First-principles data

Task: estimate the Stillinger-Weber (force field) result for CdHgSSe (space group P3m1) (remark: without LO-TO splitting).
Answer: maximum zone-center phonon frequency (no LO-TO splitting) 345 cm-1

Q: What does PBE+D3(BJ) give for ordered WS₁.₅Se₀.₅ (space group Pmm2) (+2% uniaxial strain along [001]) (remark: without LO-TO splitting)?
A: The maximum zone-center phonon frequency (no LO-TO splitting) is 426 cm-1.

Task: estimate the PET-OMAD-S (machine-learned potential) result for MgCdIn4Se8 (space group F-43m) (remark: without LO-TO splitting).
Answer: maximum zone-center phonon frequency (no LO-TO splitting) 236 cm-1

Q: What does PET-OMat-S+D3(BJ) (machine-learned potential) give for BiNbI₈ (space group C2/m) (remark: without LO-TO splitting)?
A: The maximum zone-center phonon frequency (no LO-TO splitting) is 208 cm-1.

Q: What does DFT-PBEsol give for ordered AlP₀.₅Sb₀.₅ (space group R3m) (remark: without LO-TO splitting)?
A: The maximum zone-center phonon frequency (no LO-TO splitting) is 414 cm-1.

Q: What does MACE-MPA-0 (machine-learned potential) give for ScCrH₂ (space group Pmmm) (+1% uniaxial strain along [001]) (remark: without LO-TO splitting)?
A: The maximum zone-center phonon frequency (no LO-TO splitting) is 1347 cm-1.

Task: estimate the PET-OMat-S (machine-learned potential) result for ordered CrW₀.₅Mo₀.₅N₂ (space group P3m1) (remark: without LO-TO splitting).
Answer: maximum zone-center phonon frequency (no LO-TO splitting) 621 cm-1

Q: What does MACE-MPA-0 (machine-learned potential) give for naquite (iron monosilicide) (at 4 GPa) (remark: without LO-TO splitting)?
A: The maximum zone-center phonon frequency (no LO-TO splitting) is 402 cm-1.
Measurements on FeSi (cubic B20, P213) at ambient pressure find a highest zone-centre phonon of 436 cm⁻¹ (Raman scattering).

Q: What does DFT-PBE give for SiC₇ (space group P-43m) (+1.6% biaxial strain in the (001) plane) (remark: without LO-TO splitting)?
A: The maximum zone-center phonon frequency (no LO-TO splitting) is 1186 cm-1.

Q: What does PET-OMat-S (machine-learned potential) give for ordered RuGe₀.₇₅Si₀.₂₅ (space group R3) (remark: without LO-TO splitting)?
A: The maximum zone-center phonon frequency (no LO-TO splitting) is 396 cm-1.

Q: What does PET-OMat-S (machine-learned potential) give for NiIn₄ (space group I4/mmm) (remark: without LO-TO splitting)?
A: The maximum zone-center phonon frequency (no LO-TO splitting) is 144 cm-1.

Q: What does MACE-MPA-0 (machine-learned potential) give for SbMoN (space group P4/nmm) (remark: without LO-TO splitting)?
A: The maximum zone-center phonon frequency (no LO-TO splitting) is 471 cm-1.

Q: What does DFT-PBE give for ordered LiTa₀.₅Nb₀.₅O₃ (space group R-3) (remark: without LO-TO splitting)?
A: The maximum zone-center phonon frequency (no LO-TO splitting) is 865 cm-1.

Q: What does MACE-MPA-0 (machine-learned potential) give for V₃Mn₃Sn₂ (space group Pm) (remark: without LO-TO splitting)?
A: The maximum zone-center phonon frequency (no LO-TO splitting) is 239 cm-1.

Task: estimate the PET-OMat-S (machine-learned potential) result for ordered Sn₁.₅Si₀.₅Pb (space group Cm) (remark: without LO-TO splitting).
Answer: maximum zone-center phonon frequency (no LO-TO splitting) 292 cm-1

Task: estimate the DFT-PBE result for GaInAsBi (space group R3m) (remark: without LO-TO splitting).
Answer: maximum zone-center phonon frequency (no LO-TO splitting) 217 cm-1

Task: estimate the PET-OMAD-S (machine-learned potential) result for InGaPAs (space group P3m1) (remark: without LO-TO splitting).
Answer: maximum zone-center phonon frequency (no LO-TO splitting) 311 cm-1

Task: estimate the PET-MAD-S 1.6 (machine-learned potential) result for CsCd₄As₃ (space group P4/mmm) (remark: without LO-TO splitting).
Answer: maximum zone-center phonon frequency (no LO-TO splitting) 183 cm-1

Q: What does DFT-PBEsol give for a free-standing 2D crystal of Mg₂H₂O₃ (+3% biaxial strain in its plane) (remark: without LO-TO splitting)?
A: The maximum zone-center phonon frequency (no LO-TO splitting) is 3817 cm-1.

Q: What does MACE-MPA-0 (machine-learned potential) give for MnAsS (space group Pnma) (remark: not the ground state; without LO-TO splitting)?
A: The maximum zone-center phonon frequency (no LO-TO splitting) is 291 cm-1.

Task: estimate the PET-OMat-S (machine-learned potential) result for ordered In₀.₅Al₀.₅Sb (space group P3m1) (remark: without LO-TO splitting).
Answer: maximum zone-center phonon frequency (no LO-TO splitting) 290 cm-1

Q: What does DFT-PBE give for calcium sulphate (space group F-43m) (+2% uniaxial strain along [111], other dimensions held) (remark: without LO-TO splitting)?
A: The maximum zone-center phonon frequency (no LO-TO splitting) is 1045 cm-1.
Measurements on unstrained CaSO4 (Cmcm) find a highest zone-centre phonon of 1160 cm⁻¹ (Raman).

Q: What does PET-MAD-S 1.6 (machine-learned potential) give for CuPt-ordered In₀.₅Ga₀.₅Sb (remark: without LO-TO splitting)?
A: The maximum zone-center phonon frequency (no LO-TO splitting) is 205 cm-1.

Q: What does PET-MAD-S 1.6 (machine-learned potential) give for cubic strontium titanium oxide (-2% uniaxial strain along [110]) (remark: without LO-TO splitting)?
A: The maximum zone-center phonon frequency (no LO-TO splitting) is 550 cm-1.
In experiments on unstrained SrTiO3 (cubic perovskite, Pm-3m), the highest zone-centre phonon is 546 cm⁻¹ (earlier experimental reports).